compound	space group	case	functional	remark	result	measured
KHS3	P21, monoclinic	-	hybrid DFT (HSE06)	-	calculated smallest direct gap 2.91 eV	-
alpha-MnSe	Fm-3m, cubic	-	DFT (r2SCAN)	-	mean atomic volume 20 A^3/atom	volume 20.66 Å³/atom (diffraction)
MoZn7	Fm-3m, cubic	compare: mixture	DFT-LDA	-	V_LDA 13.59 A^3/atom; LDA formation energy -0.021 eV/atom	-
(01-18)-oriented Sb8Se3 surface	R-3m, rhombohedral	-	r2SCAN+rVV10	perhaps lowered by a distortion	surface formation energy 0.5 J m⁻²	-